crystal; space group; system; method; remark; result; experimental value
2H-WSe2; -; at 1.5 GPa; GFN1-xTB (tight binding); -; V/N 18.4 Å3/atom; WSe2 (P63/mmc) at ambient pressure: volume 20.26 Å³/atom (diffraction)
Ca2LiO2Br; R-3m, #166; -; DFT-PBEsol; -; "hole effective mass mh* harmonically averaged over directions 0.899 m0; G_VRH 21.43 GPa; polycrystalline Young's modulus (Hill) 57.45 GPa; stiffness matrix element C11 108.8 GPa; stiffness matrix element C12 44.24 GPa"; -
Y3Zr2TiN6; C2/m, #12; -; PET-OMAD-S (machine-learned potential); -; "G_VRH 145.5 GPa; polycrystalline Young's modulus (Hill) 352.2 GPa; max. Γ phonon freq. (computed cell) 578.2 cm-1; YTiN2–YZrN2 mixing energy (R-3m endmembers as reference) 13.47 meV/atom; VRH Poisson's ratio 0.210; isotropic aggregate VP 7.811 km/s"; -
RbNa2H3; Immm, #71; using the CsNa2H3 cell parameters; hybrid DFT (HSE06); -; theoretical min. direct gap 4.218 eV; -
Ti2NbMoAl4; Pmmm; -; DFT-PBEsol; -; V/N 15.6 Å3/atom; -
ZnAgAsO4; Cmcm, #63; -; hybrid DFT (HSE06); -; "volumetric mass density 5.981 g/cm^3; mean distance to the closest neighbouring atom 1.817 Å; lattice parameter along the a axis 5.655 Å; lattice constant b 8.846 Å; unit-cell parameter c 6.930 Å; average distance from the Zn site to its 6 nearest neighbors 2.198 Å"; -
ordered ScSe0.5Te0.5; R-3m, #166; -; MACE-MPA-0 (machine-learned potential); -; softest optical mode frequency at q = 0 (negative if unstable) 106.9 cm-1; -
HfPt2Ga; P6_3/mmc, #194; (11-20) in-plane biaxial strain of +1.5%; DFT (r2SCAN); -; "density of electronic states g(E) within roughly 0.2 eV on either side of the Fermi level 0.378 states/eV per atom; strain energy per atom 6.707 meV/atom; direction-averaged in-plane stress σip (positive for tension) 4.154 GPa"; -
TiNbRu2; P4/mmm; +3.6% shear strain between [100] and [001]; HSE12; -; theoretical bandgap energy 0.00 eV; -
ZnSe; -; ε_[110] = +2.25%, uniaxial; DFT-PBEsol; -; softest optical mode frequency at q = 0 (negative if unstable) 203.4 cm-1; -
MgAlSiN3; P2_1, #4; -; PET-MAD-S 1.6 (machine-learned potential); without LO-TO splitting; ω_max(Γ) 883 cm-1; -
Hf2ZrC2; R-3m, #166; -; DFT (r2SCAN); -; enthalpy of formation -0.92 eV/atom; -
MgCd4Te5; I-4; -; DFT-PBEsol; -; "stiffness matrix element C44 18.88 GPa; max. Γ phonon freq. (computed cell) 241.1 cm-1; VRH Poisson's ratio 0.349; isotropic aggregate VP 3.271 km/s; S-wave velocity of the polycrystalline material 1.577 km/s; Debye characteristic temperature from elastic data 162.9 K"; -
Ir4RhAl5; P4/m, #83; -; DFT (LDA); -; theoretical bandgap energy 0.00 eV; -
HfV3C2N2; P3m1, #156; -; DFT (LDA); -; density of electronic states g(E) within roughly 0.2 eV on either side of the Fermi level 0.721 states/eV per atom; -
β-BaZrF6; -; (001) in-plane biaxial strain of +1.5%; hybrid DFT (HSE06); without LO-TO splitting; ω_max(Γ) 556 cm-1; -